DFT results

With SevenNet-l3i5 (machine-learned potential), we obtain for Pb₂SSe (R-3m, #166) (space group Cm before optimization) a volume of 28.6 Å³ per atom.

Calculations on LiCuTi4S8 (F-43m) with SevenNet-l3i5 (machine-learned potential) yield a volume of 18.3 Å³ per atom.

Calculations on Mo₂SSe₃ (Pmn2₁, #31) (biaxial ε∥ = -2.4%, (001) plane) with MACE-MPA-0+D3(BJ) (machine-learned potential) yield a volume of 19.0 Å³ per atom.

Calculations on Hf₂CN (P4/mmm, #123) (biaxial ε∥ = -1.6%, (001) plane) with PBEsol yield a volume of 11.5 Å³ per atom.

With MACE-MPA-0 (machine-learned potential), we obtain for BaSrPdO₃ (Imm2, #44) (pressure: 12 GPa) a volume of 15.2 Å³ per atom.

With PBEsol, we obtain for Hf₄AlN₃ (P6₃/mmc, #194) (biaxial ε∥ = -0.5%, (0001) plane) a volume of 13.3 Å³ per atom.

With PET-OMat-S (machine-learned potential), we obtain for TiCuInAl (P4mm, #99) a volume of 16.4 Å³ per atom.

With PET-OMat-S (machine-learned potential), we obtain for YCo₃ (R-3m, #166) (biaxial ε∥ = -0.8%, (0001) plane) a volume of 14.2 Å³ per atom. As measured, unstrained YCo3 (R-3m) has a volume of 14.79 Å³/atom (diffraction).

With EAM (force field), we obtain for beta-Ta (P4₂/mnm, #136) (biaxial ε∥ = +0.5%, (001) plane) a volume of 18.4 Å³ per atom. Measurements on unstrained Ta (P-421m) find a volume of 18.44 Å³/atom (295 K, diffraction).

Calculations on BaAlSiH (P3m1) (-1% biaxial strain in the (0001) plane) with PET-MAD-S 1.6 (machine-learned potential) yield a volume of 20.9 Å³ per atom.

With PBE+U, we obtain for CuV₂N₂O₁₀ (P2₁/c, #14) a volume of 14.3 Å³ per atom.

Calculations on Ag₂In₂SeTe₃ (C2, #5) (biaxial ε∥ = +2.4%, (001) plane) with PBEsol yield a volume of 31.8 Å³ per atom.

Calculations on Cr6RuIrN2 (P4/mmm) (+2% biaxial strain in the (001) plane) with MACE-MPA-0 (machine-learned potential) yield a volume of 11.1 Å³ per atom.

Calculations on Na₂PtH₄ (I4/mmm, #139) (biaxial ε∥ = -3%, (100) plane) with PBEsol yield a volume of 12.2 Å³ per atom. Experimentally, unstrained Na2PtH4 (I4/mmm) has a volume of 13.49 Å³/atom (diffraction).

Calculations on PbH₂ (Fm-3m, #225) with SCAN yield a volume of 14.5 Å³ per atom.

Calculations on Co₃Pd (R-3m, #166) with PBEsol yield a volume of 11.6 Å³ per atom.

With PBEsol, we obtain for Pb₃SnSe₄ (P4/mmm, #123) a volume of 27.8 Å³ per atom.

Calculations on Ge₃ZrO₈ (P-4m2, #115) with PET-MAD-S 1.6 (machine-learned potential) yield a volume of 10.4 Å³ per atom.

Calculations on GdCo4B4 (P42/nmc) (+1.2% uniaxial strain along [110]) with MACE-MPA-0 (machine-learned potential) yield a volume of 9.8 Å³ per atom.

Calculations on SiO₂ (Pna2₁, #33) (+2.4% strain applied along the [010] axis) with PBEsol yield a volume of 15.6 Å³ per atom. As measured, unstrained SiO2 (P3221) has a volume of 12.56 Å³/atom (diffraction).

Calculations on Hg₂TeS (Fmmm, #69) with LDA yield a volume of 24.5 Å³ per atom.

Calculations on WAg (Cmmm) with EAM (force field) yield a volume of 17.0 Å³ per atom.

Calculations on Ti2NbTa2C5 (R3m) (-2.25% uniaxial strain along [0001]) with PET-OMAD-S (machine-learned potential) yield a volume of 10.5 Å³ per atom.

With rVV10, we obtain for W₂SeTe₃ (P3m1, #156) a volume of 25.2 Å³ per atom.